| Crystal | Symmetry | System | Theory | Remark | Result | lab value |
|---|---|---|---|---|---|---|
| Ti5Pt | Cmmm | - | DFT-PBEsol | - | formation energy per atom -0.36 eV/atom | - |
| MoSi7C8 | I-4m2 | Si-site B (site 1 of 2), 1 in 14 | DFT (r2SCAN) | - | a-axis lattice constant 6.204 Å; c-axis lattice parameter 8.782 Å; average distance from the impurity site to the 4 nearest atoms 1.770 Å; relative variation of the volume per atom -2.535 % | - |
| HfTiGe2O8 | Imm2 | neutral Ge-site vacancy (site 1 of 2), 24-atom cell | DFT (LDA) | doubtful: the moment doesn't fit the electron count, so bands are partly filled on this k-mesh | total magnetic moment per cell 2.339 Bohr magnetons; largest local magnetic moment (spin contribution) 0.396 Bohr magnetons | - |
| Bi2Te3-type indium sesquitelluride | - | - | r²SCAN+rVV10 | - | density of states N(E) averaged over approximately E_F ± 0.4 eV 0.290 states/eV per atom | - |
| Zr2Ti3NbN6 | P3m1 | Zr-site Sn (site 1 of 2), 1 in 8 | PET-OMat-S (machine-learned potential) | - | substitution energy E_sub 6.02 eV | - |
| K3Cu3P2 | R-3m | - | DFT (r2SCAN) | - | a-axis lattice constant 5.664 Å; c-axis lattice parameter 19.95 Å | a = 5.72, c = 19.93 Å (diffraction) |
| TiSnSb | Fddd | - | DFT-PBEsol | - | density of states N(E) averaged over approximately E_F ± 0.4 eV 0.632 states/eV per atom | - |
| NbWGe4 | C2/m | - | MACE-MPA-0 (machine-learned potential) | - | formation energy per atom -0.13 eV/atom | - |
| MgPd4Sn2 | R-3m | (0001) surface, 14.5 Å film | optB88-vdW | - | computed bandgap energy 0.00 eV | - |
| EuCa2SnPb3 | C2/c | - | DFT-PBEsol | - | calculated density 7.343 g/cc; mean nearest-neighbour distance 3.111 Å; a-axis lattice constant 6.487 Å; b-axis length 20.93 Å; c-axis lattice parameter 6.485 Å; conventional unit-cell parameter β 92.58 degrees | - |
| ScNiCu | I4mm | (110) surface plane, 6.8 Å film | DFT-PBEsol | - | computed bandgap energy 0.00 eV | - |
| HfZr3Se4H8 | R3m | - | hybrid DFT (HSE06) | - | computed bandgap energy 0.95 eV | - |
| MgCdSTe | Pmc21 | - | MACE-MPA-0 (machine-learned potential) | - | polycrystalline shear modulus in the Voigt-Reuss-Hill approximation 14.92 GPa; E_Hill 40.05 GPa; ν_VRH 0.342; longitudinal sound speed in the polycrystalline material 3.887 km/s; shear sound speed (polycrystalline) 1.905 km/s; elastic Debye temperature θ_D 205.2 K | - |
| ordered Mg0.5Zn1.5La | P4/mmm | - | DFT (r2SCAN) | - | incompressibility 46 GPa | - |
| Cd2Zn5Te7 | P1 | Zn-site Al (site 2 of 5), 1 in 10 | DFT-PBEsol | doubtful | substitution energy E_sub 1.05 eV | - |
| Y2CBr2 | C2/m | - | DFT (LDA) | - | computed bandgap energy 0.75 eV | - |